First-principles data

- Te6 Ti1 V1 Zr1 in No. 8: HSE06+D3(BJ) (remark: not the ground state) net moment 0.2 μB/atom
- Co1 Fe1 Ni4 in No. 47: PBEsol net moment 1.1 μB/atom
- Ag1 Al1 Cu2 Ni12 in No. 2, +3% biaxial strain in the (010) plane: r²SCAN net moment 0.4 μB/atom
- Fe1 O6 Ru1 Sr1 in No. 162: PBEsol (remark: doubtful: the run may have ended in a false, metastable or unconverged electronic or spin state) net moment 0.3 μB/atom
- Li3CeSb2 in P-3m1, +2.4% shear strain between [11-20] and [1-100]: B1WC net moment 0.2 μB/atom
- Fe5MnNi6 in Immm: TM net moment 1.6 μB/atom
- Ag1 Cu1 Ni4 in No. 38: HSE06 net moment 0.6 μB/atom
- Au5 Fe2 Si1 in No. 55: r²SCAN+rVV10 (remark: not the ground state) net moment 0.8 μB/atom
- Co1 Mo1 Ti1 in No. 156: optB88-vdW+SOC net moment 0.2 μB/atom
- Ti3VCrN5 in R3m, +2% biaxial strain in the (0001) plane, other dimensions held: PBEsol net moment 0.2 μB/atom
- Fe3Pd3Pt2Ni2 in Pm: r²SCAN-L net moment 1.2 μB/atom
- Cr1 N3 V1 Zr1 in No. 156: SOGGA11 net moment 0.4 μB/atom
- F12 Fe1 Ge2 Mn3 in No. 5: PBEsol net moment 1.1 μB/atom
- Hg1 Mn1 Te2 in No. 166, spins up-up-down-down: SCAN+rVV10 net moment 0.0 μB/atom
- Fe1 Pt1 in No. 166: r²SCAN+SOC net moment 1.7 μB/atom; vs experimental value: Fe1 Pt1 (L1_0, P4/mmm): saturation moment per atom 1.7 μB (approximate value, magnetometry)
- Ir1 Mn3 Rh1 Se8 in No. 8: HSE06 (remark: not the ground state) net moment 0.8 μB/atom
- In12 Mn1 in No. 204, at 2 GPa: LDA net moment 0.2 μB/atom
- MgCdMn4S2Se4 in P1: r²SCAN (remark: not the ground state) net moment 1.7 μB/atom
- Dy2BiO2 in I4/mmm, at 2.5 GPa: HSE06 net moment 2.0 μB/atom
- F6 Mn2 Pb1 in No. 162, on the lattice of PbCo2F6: r²SCAN net moment 1.1 μB/atom
- Br2 Cl1 V1 in No. 40, on the lattice of TiBr2Cl: HSE06 net moment 0.5 μB/atom
- Al2 Mn1 V1 in No. 123, +3% biaxial strain in the (001) plane, other dimensions held: r²SCAN net moment 0.8 μB/atom
- cubic perovskite SrFeO₃ in No. 221, +1% biaxial strain in the (001) plane: r²SCAN net moment 0.8 μB/atom; vs experimental value: unstrained SrFeO3 (Pm-3m): saturation moment per atom 0.7 μB (in a saturating field, 4 K, pulsed-field magnetization along [111])
- Cr1 Nb1 Pt6 in No. 123: PBEsol net moment 0.4 μB/atom